GGA-PBEsol gives monoclinic GeSi11 in C2, monoclinic a calculated band gap of 0.45 eV.
LDA gives rhombohedral InAlO3 (indium aluminum oxide) in R32, rhombohedral (under biaxial strain of -1% in the (10-10) plane) a calculated band gap of 2.49 eV.
GGA-PBE predicts that orthorhombic MnFePdNi5 intermetallic in Amm2, orthorhombic (uniaxial strain ∥ [010]: -3.6%, transverse dimensions constant) has a calculated band gap of 0.00 eV.
HSE predicts that orthorhombic ordered Sn0.5Si0.5O2 in Cmmm, orthorhombic has a calculated band gap of 3.59 eV.
WC predicts that monoclinic WMoP3Bi in Cm, monoclinic has a calculated band gap of 0.00 eV.
PBE0@PBE gives a freestanding sheet of AuAlSe2 (gold aluminum selenide) (under an in-plane biaxial strain of +1.5%) a calculated band gap of 2.04 eV.
r²SCAN gives tetragonal ordered CdSe0.8Te0.2 in I-4m2, tetragonal a calculated band gap of 0.88 eV. In experiments on CdSe0.8Te0.2 (alloy, P63mc), the band gap is 1.56 eV (film, optical absorption).
r²SCAN predicts that orthorhombic GeSi2O6 in C222, orthorhombic ((001)-plane biaxial strain: +1.6%, cell clamped out of plane) has a calculated band gap of 5.22 eV.
PW91 gives a freestanding sheet of Ge2MoCrTe6 (uniaxially strained in-plane by +2%, normal to a shortest lattice vector, remaining dimensions unchanged) a calculated band gap of 0.37 eV.
r²SCAN predicts that Hf2WMoN4 in C2/m (at 4.5 GPa) has a calculated band gap of 0.00 eV.
LDA gives NiAs-type BaO (under biaxial strain of +1% in the (0001) plane) a calculated band gap of 2.37 eV. As measured, unstrained BaO (Fm-3m) has a band gap of 4.2 eV (single crystal).
HSE06@PBE predicts that orthorhombic Na2SiO3 in Cmc21, orthorhombic (under biaxial strain of +2.4% in the (010) plane) has a calculated band gap of 5.53 eV.